First-principles data

Within DFT-PBEsol, KBi2NbS6 (C2/m) is found to have a volume of 25 Å^3/atom. Within vdW-DF2, C2H3N (P21/c) is found to have a volume of 10 Å^3/atom. When it is measured, the volume is 11.06 Å³/atom (201 K, diffraction). Within PET-MAD-S 1.6 (machine-learned potential), Al4GaN4As (I-4m2) (-1.5% uniaxial deformation along [001]) is found to have a volume of 12 Å^3/atom. Within DFT (r2SCAN), Mo6Al7 (R-3m) (+2% uniaxial deformation along [0001]) is found to have a volume of 15 Å^3/atom.